When Rb5H4Cl (space group No. 71) is calculated with BLYP, the average high-frequency dielectric constant is 2.596 and the n_avg (long-wavelength limit, mean over directions) is 1.611. We ran PET-OMat-S (machine-learned potential) on WC-type WN (+5.4% shear strain between [1-100] and [11-20]) (remark: without LO-TO splitting) and found that its top zone-centre optical mode is 404 1/cm. When Au2HgSiS2Se2 (space group No. 5) is calculated with SCAN (remark: doubtful: it includes the strain energy of another functional's geometry), the heat of formation is -0.27 eV per atom. When ScInAl2N4 (space group P-4m2) (at 5 GPa) is calculated with DFT-PBEsol, the V/N is 12.2 Å³ per atom. We ran DFT (r2SCAN) on HfRh2Zn (space group No. 225) and found that its lowest ω_opt(Γ) (< 0 if imaginary) is 166.8 1/cm. We ran DFT-PBEsol on KAsTe2 (space group No. 160) and found that its ρ_calc is 4.881 g cm⁻³, its mean nearest-neighbor separation is 3.046 Å, its lattice parameter along the a axis is 4.212 Å, its c lattice constant is 24.53 Å and its mean K-site bond distance (CN = 6) is 3.498 Å. We ran DFT-PBEsol on Zn2Si2AsP3 (space group No. 5) and found that its computed bandgap is 1.10 eV. When AlIn2GaO6 (space group No. 187) is calculated with DFT (r2SCAN), the ρ_calc is 6.267 g cm⁻³, the mean nearest-neighbor separation is 1.960 Å, the lattice parameter along the a axis is 3.287 Å, the c lattice constant is 11.96 Å and the mean Al-site bond distance (CN = 5) is 1.887 Å. We ran DFT (r2SCAN) on Ti3Mo2Ni (space group No. 123) (on the lattice of Ti3Mo2Al) and found that its mean nearest-neighbor separation is 2.740 Å and its mean Ni-site bond distance (CN = 14) is 2.915 Å. When Si4SeS5O2 (space group No. 1) is calculated with DFT (r2SCAN), the V/N is 21.1 Å³ per atom. When RbGeO6I (space group P312) is calculated with hybrid DFT (HSE06), the V/N is 15.7 Å³ per atom. We ran r2SCAN+D3(BJ) on CdI2-type SnSe2 and found that its median optical transition energy is 4.515 eV. When Ag5Pd (space group No. 155) (on the lattice of Ag5In) is calculated with PET-MAD-S 1.6 (machine-learned potential) (remark: without LO-TO splitting), the top zone-centre optical mode is 143 1/cm. When SrZrO2Te (space group No. 99) is calculated with DFT (r2SCAN), the lowest ω_opt(Γ) (< 0 if imaginary) is 90.35 1/cm and the κL along the c axis at 300 K is 5.396 W/m-K. We ran DFT-PBEsol on Cu3Sc3SeS5 (space group No. 157) and found that its heat of formation is -1.08 eV per atom. We ran PET-OMat-S (machine-learned potential) on BaCdSn2Se4 (space group C2/m) (on the lattice of PbCdSn2Se4) and found that its lowest ω_opt(Γ) (< 0 if imaginary) is 54.56 1/cm. We ran DFT-PBEsol on KSrI3 (space group No. 63) and found that its average high-frequency dielectric constant is 3.515 and its n_avg (long-wavelength limit, mean over directions) is 1.875. When TiNbSi3C5 (space group No. 156) is calculated with DFT (LDA), the V/N is 11.4 Å³ per atom. When zinc-blende CdTe (space group F-43m) (+3.38% shear strain between [001] and [110]) is calculated with DFT-PBEsol, the computed bandgap is 0.56 eV. Measurements on unstrained CdTe (F-43m) find a band gap of 1.51 eV (single crystal, 300 K, optical absorption). We ran HISS on SrNi3Si2 (space group P6/mmm) and found that its DOS within ~0.2 eV of EF is 0.540 states/eV per atom. When CsPbCO3F (space group P-6m2) (+1.5% biaxial strain in the (0001) plane) is calculated with PET-OMat-S (machine-learned potential), the lowest ω_opt(Γ) (< 0 if imaginary) is -34.29 1/cm. We ran hybrid DFT (HSE06) on TlPF6 (space group No. 166) (+0.8% biaxial strain in the (0001) plane) and found that its computed minimum direct energy gap is 7.441 eV. When AlB4N5 (space group No. 82) is calculated with GFN1-xTB (tight binding) (remark: without LO-TO splitting), the top zone-centre optical mode is 936 1/cm. We ran PET-OMat-S (machine-learned potential) on MgYPtGe2 (space group No. 119) and found that its heat of formation is -0.75 eV per atom. When Ba2IrO3 (space group No. 71) is calculated with SevenNet-0 (machine-learned potential), the bulk modulus K is 71 GPa. When LuInB2O6 (space group No. 148) is calculated with DFT (LDA), the V/N is 10.5 Å³ per atom. When Cs2H2FCl3 (space group No. 42) (+1.2% uniaxial strain along [100]) is calculated with MN12-L, the computed minimum direct energy gap is 4.100 eV. When BiSbOS2 (space group No. 129) (+1.5% biaxial strain in the (001) plane) is calculated with HSE06+D3(BJ), the computed minimum direct energy gap is 0.611 eV. When CdZn4Te5 (space group No. 160) is calculated with SevenNet-l3i5 (machine-learned potential), the elastic stiffness coefficient c44 is 14.74 GPa, the Poisson's ratio from the Hill-averaged bulk and shear moduli is 0.318, the polycrystalline longitudinal elastic wave velocity vl is 3.442 km s⁻¹, the polycrystalline transverse sound velocity is 1.777 km s⁻¹ and the Debye temperature from elastic constants is 188.7 K. When MoCu2 (space group No. 139) is calculated with BEEF-vdW, the Debye temperature from elastic constants is 358.1 K. We ran DFT-PBEsol on BaTiNb2O8 (space group No. 12) (remark: without LO-TO splitting) and found that its top zone-centre optical mode is 906 1/cm. We ran rMS-RPBEl on Ti2C (space group No. 227) and found that its DOS within ~0.4 eV of EF is 0.497 states/eV per atom.